thermal ALD of Ni2Si on Ni-terminated δ-Ni2Si(100) (axes b < a < c) from Ni(EtCp)2, then SiHCl3, then H2 (doses: 10 Pa for 2 s then 100 Pa for 10 s then 100 Pa for 10 s, with 5 s purges) was studied in a mean-field microkinetic model on r²SCAN+rVV10//rev-vdW-DF2 (worse than guessing on published processes) (remark: this model missed its lab check; growth from the precursor alone may be false; the model has no sink for the precursor's carbon, so any that stays limits growth), where its minimum ALD-window substrate temperature (50–400 °C scanned) equals 375 °C.

Mo on Hf's site in a stack of monoclinic HfO2(010) between Mo(110) electrodes with 5.6 more O per nm² (interface 1, m-HfO2 side, 3.2 Å from the electrode's surface plane, site bonded to 7 O, 9.4×10¹³ /cm²) was studied in r2SCAN (remark: one site in one model; not checked against measurements), where its formation energy at the electrode's Fermi level (against bcc Mo and hcp Hf) equals 5.53 eV.

The initial uptake of isopropoxodimethylaluminium after the inhibitor bis(dimethylamino)dimethylsilane (100 Pa; a full layer wherever it stays) on pristine W(110) compared to a-SiO2 with a surface OH density of 4.1 per nm² (partial pressure of the precursor: 10 Pa) was studied in transition-state theory on rev-vdW-DF2//r²SCAN+rVV10 (no better than guessing on published processes) (remark: this method missed its lab check on sticking probabilities; first steps on ideal surfaces, not a film's selectivity; one patch of a glass that a learned potential made; the reference surface relaxed to a lower form; the slab has a lower form; this approach missed its lab check on selectivity; uptake on SiO2 is rough; uptake on W(110) is rough), where its log10 uptake rate on W(110) minus log10 uptake rate on SiO2 at 150 °C equals -8.6.

gaseous AlBr3(CO)⁻ (doublet, anion of: tribromo(carbonyl)aluminium) was studied in ωB97X-D3(BJ), where its smallest aluminum–bromine internuclear separation (central atom to ligand) equals 2.310 Å, its longest Al–Br distance from the central atom to a ligand equals 2.321 Å, its interatomic distance d(Al-C) equals 2.020 Å, its smallest Br–Al–Br bond angle equals 109 °, its widest Br–Al–Br angle equals 111 ° and its smallest Br–Al–C bond angle equals 105 °.

Within RPBE, EuGe2-type SrGe2 is found to have a unit-cell edge length a of 4.213 Å and a lattice parameter c of 5.265 Å. As measured, it has a = 4.104, c = 5.165 Å (experimental value quoted from Evers et al.).

gaseous TiCp(OH)2 (name: (cyclopentadienyl)dihydroxotitanium) was studied in ωB97M-V//ωB97X-D3(BJ) (remark: not checked against measurements; a ground state's spin is unsure), where its AEA equals 0.01 eV and its first VDE of the corresponding monoanion equals 0.62 eV.

Within harmonic transition-state theory on r²SCAN+rVV10//rev-vdW-DF2, the reaction Al(CH3)3Br* + ScBr2* → Al(CH3)2Br* + Sc(CH3)Br2* on Al/Sc-terminated Al3Sc(111) (remark: the same calculation in rev-vdW-DF2 missed its lab check on barriers; an adsorbate has partly split; the saddle is only one stage's, and another may be higher; DFT didn't follow the whole path) is found to have a log10 of the forward rate constant in site⁻¹ s⁻¹ at 200 °C and unit coverages of 10.2, a log10 of the forward rate constant in site⁻¹ s⁻¹ at 300 °C and unit coverages of 10.6 and a log10 of the forward rate constant in site⁻¹ s⁻¹ at 400 °C and unit coverages of 10.8.

one He atom on free-standing graphene with a six-atom hole (one ring) whose 6 rim atoms are replaced by O (at the transition state for passing through) was studied in r²SCAN+rVV10 (remark: within the noise), where its ν‡ along the reaction coordinate (sheet held fixed) equals 67 cm^-1.

gaseous SiMe2Cl2⁺ (doublet, cation of: dichlorodimethylsilane) was studied in ωB97X-D3(BJ), where its ZPE equals 2.056 eV.

Within r2SCAN, an oxygen divacancy (V_O–V_O) in Mg1 O1 (charge 0, atom: Mg with 4 O at 2.10 to 2.12 Å, 2.1 Å from the defect) (remark: leaves out electrons in basins with no nucleus) is found to have a Mg Bader charge q (ground state) of 1.58 e and a Mg Bader charge variation ΔQ with respect to the perfect lattice of -0.09 e.

Within transition-state theory on HSE06-D3(BJ)//r²SCAN+rVV10, the reaction Ru(EtCp)2 → C14H17Ru* + H* (by C-H scission; Ru(EtCp)2 = bis(ethylcyclopentadienyl)ruthenium) at a full inhibitor layer of aniline (bound by aniline + OH* → C6H6N* + H2O; 4.2 per nm²) on Cu2O(100) slab with 5.6 bridge-bonded OH per nm² (native Cu oxide model) (1.43 nm² periodic slab, gas held at 10 Pa) (remark: not checked against measurements; a surface atom is drawn up, over an unknown barrier; from a constrained structure, not a true saddle; with estimated vibrations) is found to have an Arrhenius parameter E_a for the rate constant from the adsorbed state at 250 °C of 3.76 eV, a lg(k/s⁻¹) for the reaction starting from the adsorbed state, 250 °C of -22.2 and a log10 of the probability of reaction per gas-surface collision at 250 °C of -34.4.

Within a collision-limit estimate on ωB97M(2)//PBE0-D3(BJ), the gas-phase reaction SnCl2(NHMe2) → SnCl2 + HNMe2 (remark: not checked against measurements) is found to have an upper limit of log10 k∞ (k∞ in s⁻¹) at 200 °C of 5.9, an upper limit of log10 k∞ (k∞ in s⁻¹) at 300 °C of 8.1 and an upper limit of log10 k∞ (k∞ in s⁻¹) at 400 °C of 9.6.

Within optB88-vdW//rev-vdW-DF2, the reaction dmap* → CH3N(CH3)CHCH(CH3)O* + H* on Ni/Si-terminated NiSi(111) (dmap: 1-dimethylamino-2-propoxide) (remark: not checked against measurements) is found to have a ΔE of reaction with adsorbates at infinite separation of -0.30 eV.

Within HSE06 on r²SCAN geometries, a Zn atom (bonded to 4 O; 3.54 Å from the defect) at interstitial H (charge +1; as a hydroxyl; nearest metals Ga at 2.3 Å, In at 2.5 Å, In at 2.8 Å, In at 3.1 Å and Zn at 3.2 Å) in amorphous InGaZnO4 quenched at 3 K/ps (remark: such values missed their lab check; a learned potential made the glass) is found to have a ⁶⁷Zn C_Q of -17.2 MHz.

Within scalar-relativistic PBE0, the isolated neutral Mn–Se diatomic system (lowest state found, referenced to the free atoms) (remark: not checked against measurements) is found to have an interaction energy ΔE_int at 0.6 Å of 768.8 eV, an interaction energy ΔE_int at 0.7 Å of 461.9 eV, an interaction energy ΔE_int at 0.8 Å of 282.3 eV, an interaction energy ΔE_int at 0.9 Å of 173.0 eV, an interaction energy ΔE_int at 1 Å of 107.2 eV and an interaction energy ΔE_int at 1.1 Å of 67.57 eV.

Within r2SCAN, a Ga atom (bonded to 4 O; 3.57 Å from the defect) at interstitial H (charge +1; as a hydroxyl; nearest metals Ga at 2.2 Å, Ga at 2.3 Å, Ga at 2.6 Å, Ga at 2.8 Å and Ga at 3.4 Å) in Ga-Zn-O in the amorphous phase (Ga:Zn at. ratio 2:1) (remark: not checked against measurements; a learned potential made the glass; without the cell's charged background, about 0.2 eV higher per unit of positive charge; with the core hole its sign may differ) is found to have an initial-state Ga 1s binding energy relative to the average for gallium in the defect-free film of -0.12 eV and an initial-state Ga 1s core-level binding energy shift relative to the same atom in the defect-free structure of -0.11 eV.